DFT results

indium copper oxide (InCu7O4) [#12] was studied in PBEsol, where its ΔEf equals -0.4 eV/atom.

Within PBEsol, scandium titanium oxide (Sc2Ti2O7) [#12] (uniaxial strain ∥ [100]: +1.5%, transverse dimensions constant) (remark: without LO-TO splitting) is found to have an ω_max(Γ) of 849 1/cm.

NiAs-type molybdenum mononitride [#194] (uniaxial strain ∥ [1-100]: +1%) was studied in LDA, where its electronic density of states near the Fermi level (within about 0.2 eV) equals 0.456 states/eV per atom, its average electron speed at the Fermi level equals 7.027 10⁵ m/s, its energy relative to the unstrained structure equals 1.377 meV atom⁻¹ and its σ_uniaxial (tensile > 0) equals 5.045 GPa.

AgCuPt intermetallic [#156] was studied in EAM (force field) (remark: without LO-TO splitting), where its ω_max(Γ) equals 207 1/cm.

Within SevenNet-l3i5 (machine-learned potential), potassium lead cadmium chloride (K2PbCdCl6) [#123] is found to have a ΔEf of -1.4 eV/atom.

Mn2SeTe [P-4m2] was studied in PBE (remark: not the ground state), where its longitudinal sound speed in the polycrystalline material equals 3.751 km s⁻¹, its speed of sound (shear waves, polycrystal) equals 1.716 km s⁻¹ and its Debye temperature from elastic constants equals 186.7 K.

vacancy-ordered double perovskite potassium hexabromoplatinate(IV) (+3% (001) biaxial strain) was studied in LDA, where its atomic volume equals 28 Å³/atom. Measurements on unstrained K2PtBr6 (Fm-3m) find a volume of 30.80 Å³/atom (diffraction).

Ag5BiS4Cl2 [#38] was studied in PBEsol (remark: without LO-TO splitting), where its ω_max(Γ) equals 297 1/cm.

Mn2S3 (manganese(III) sulfide) [#167] was studied in HSE06, where its maximum spin magnetic moment on a single atom equals 3.486 μ_B.

Within HSE06, MgCdNF [#156] (6 GPa) is found to have a calculated electronic band gap of 0.2 eV.

Rb4SnO4 [P-1] was studied in PBE, where its longest center-to-vertex distance in the Rb coordination polyhedron equals 3.284 angstrom.

Within PET-MAD-S 1.6 (machine-learned potential), Z-phase NbCrN (-1% (001) biaxial strain) is found to have an atomic volume of 11 Å³/atom. When unstrained NbCrN (P4/nmm) is measured, the volume is 11.36 Å³/atom (diffraction).

Ni5AuZn6 intermetallic [#47] was studied in r2SCAN, where its calculated electronic band gap equals 0.0 eV.

Within vdW-DF-cx, magnesium zinc oxide (MgZnO2) [#6] (-1% (010) biaxial strain) is found to have an electron effective mass of 0.26 m0.

Within PBE, SiGe [#166] (+1% (10-10) biaxial strain) is found to have an atomic volume of 22 Å³/atom.

Within PBEsol, scandium aluminum nitride (ScAlN2) [#187] (remark: without LO-TO splitting) is found to have an ω_max(Γ) of 666 1/cm.